AuIn2 (space group Fm-3m) was studied in WC, where its electronic DOS in a window of about ±0.2 eV centered on the Fermi energy equals 0.341 states/eV per atom and its ⟨v_F⟩ equals 11.78 10⁵ m/s.
KBiF₆ (space group R3̄) was studied in PBEsol, where its lowest Γ-point phonon frequency excluding acoustic modes (imaginary reported as negative) equals 63.66 cm⁻¹.
Measurements on unstrained Sn (white tin, I41/amd) find a density of 7.28 g/cm³ (293 K). Sn (space group Cmcm) ((001)-plane biaxial strain: +1.5%) was studied in r2SCAN, where its a-axis length equals 4.711 Å, its lattice constant b equals 13.10 Å, its unit-cell edge length c equals 15.14 Å, its density ρ equals 5.064 g/cc, its mean nearest-neighbor separation equals 2.853 Å and its smallest first-neighbour distance of tin equals 2.839 Å.
ScCoZn (space group Imma) ((100)-plane biaxial strain: +1%) was studied in SevenNet-0 (machine-learned potential), where its volume per atom equals 15 Å^3/atom.
LiNaBi₂Ti₄O₁₂ (space group Amm2) was studied in r2SCAN (remark: doubtful: two programs disagree under PBEsol), where its electron effective mass m* equals 0.70 mₑ.
Within GW (G₀W₀@HSE06), AlBiTe (space group Pnma) is found to have a calculated band gap E_g of 1.7 eV.
LaTeSe₂O (space group P4/nmm) was studied in LDA (remark: doubtful: it includes the strain energy of another functional's geometry), where its ΔH_f equals -1.7 eV per atom.
In₄Al₂N₃As₃ (space group P3m1) (external pressure of 6 GPa) was studied in LDA, where its electronic DOS in a window of about ±0.4 eV centered on the Fermi energy equals 0.124 states/eV per atom.
Fe₂NiPdTe₈ (space group C2/m) was studied in GAM, where its total magnetic moment per atom equals 0.2 μ_B/atom.
VSe2 (space group P63mc) (on the lattice of TaSe2) was studied in LDA, where its electronic DOS in a window of about ±0.4 eV centered on the Fermi energy equals 0.612 states/eV per atom, its spin polarisation near the Fermi level equals -23.35 % and its largest atomic spin magnetic moment equals 0.741 Bohr magnetons.
HfTi₂N₂ (space group Immm) was studied in PBEsol, where its ΔH_f equals -1.7 eV per atom.
GaAl2BP4 (space group Imm2) was studied in N12 (remark: doubtful: it includes the strain energy of another functional's geometry), where its ΔH_f equals 0.0 eV per atom.
Be2SSe (space group I-42d) (-2% biaxial strain in the (100) plane) was studied in GLLB-SC (remark: doubtful), where its electron effective mass m* equals 0.36 mₑ.
CdNi₄Ga₃ (space group R3̄m) was studied in MACE-MPA-0 (machine-learned potential), where its bulk elastic modulus equals 130 GPa.
Within rVV10, C₄H₁₀N₂O₄ (space group Pccn) (+2% biaxial strain in (010), no Poisson relaxation) is found to have a total energy per atom referenced to zero strain of 0.894 meV/atom and an average in-plane normal stress (+ tensile, − compressive) of 0.792 GPa.
Within r2SCAN, Cs₂La₂SSe₃ (space group P3m1) is found to have a bulk elastic modulus of 35 GPa.
Within r2SCAN, BeSn₂HgSe₄ (space group P2/m) is found to have an electronic DOS in a window of about ±0.2 eV centered on the Fermi energy of 0.219 states/eV per atom.
kesterite CdCu2GeSe4 (space group I-4) was studied in PBEsol, where its power reflection coefficient at 589 nm equals 27.29 %, its n at 589 nm equals 2.929, its optical extinction coefficient at a wavelength of 589 nm equals 0.822, its n at 193 nm equals 1.915 and its optical extinction coefficient at a wavelength of 193 nm equals 2.127.
Within MS-B86bl, Ba₂HgP₂ (space group Cmc2₁) is found to have a calculated lowest direct bandgap of 0.650 eV.
In the lab, C6H8N8O8 (C2/m) at ambient pressure shows a volume of 9.69 Å³/atom (294 K, diffraction). Within HSE06+D3, C6H8N8O8 (space group C2/m) (at 4.5 GPa) is found to have a volume per atom of 8 Å^3/atom.
Within SOGGA, MnPt₇Si₂ (space group I4/mmm) (-2% strain applied along the [001] axis) is found to have a total magnetic moment per atom of 0.4 μ_B/atom.
Ba₂Zn₇Cd (space group P4̄m2) was studied in vdW-DF-C09, where its electronic DOS in a window of about ±0.2 eV centered on the Fermi energy equals 0.685 states/eV per atom.
Within rMS-RPBEl, ZnPbO₃ (space group R32) is found to have a volume per atom of 13 Å^3/atom.
Within MACE-MPA-0 (machine-learned potential), LaNiO₂ (space group R3̄m) is found to have a bulk elastic modulus of 113 GPa.
CoW (space group Pm3̄m) was studied in LDA (remark: not the ground state), where its total magnetic moment per atom equals 0.0 μ_B/atom.
HfTiTe₄ (space group Imma) was studied in HSE06+D3(BJ) (remark: doubtful: it includes the strain energy of another functional's geometry), where its energy difference ΔE with respect to the P2/c phase equals 35.68 meV/atom.
BaAl2O4 (space group P6322) (+2.4% uniaxial strain along [0001], other dimensions held) was studied in rigid-ion Morse (force field), where its total energy per atom referenced to zero strain equals 4.999 meV/atom and its σ (uniaxial, tension positive) equals 4.450 GPa.
Within PBEsol, YCuO₃ (space group R3̄c) is found to have a volume per atom of 11 Å^3/atom.
tetragonal Sr₂NiWO₆ was studied in vdW-DF-cx (remark: doubtful), where its hole eff. mass (directional harmonic avg.) equals 0.752 mₑ.
Bi₄SSe₃Te₂ (space group R3m) was studied in r2SCAN+D3(BJ), where its ΔH_f equals -0.4 eV per atom.
Within r2SCAN, TiMnCo₂ (space group P4/mmm) (remark: doubtful) is found to have a total magnetic moment per atom of 1.2 μ_B/atom.
KNaZn3O4 (space group Cm) (+1.5% biaxial strain in the (001) plane) was studied in MACE-MPA-0 (machine-learned potential), where its total energy per atom referenced to zero strain equals 1.828 meV/atom and its average in-plane normal stress (+ tensile, − compressive) equals 1.371 GPa.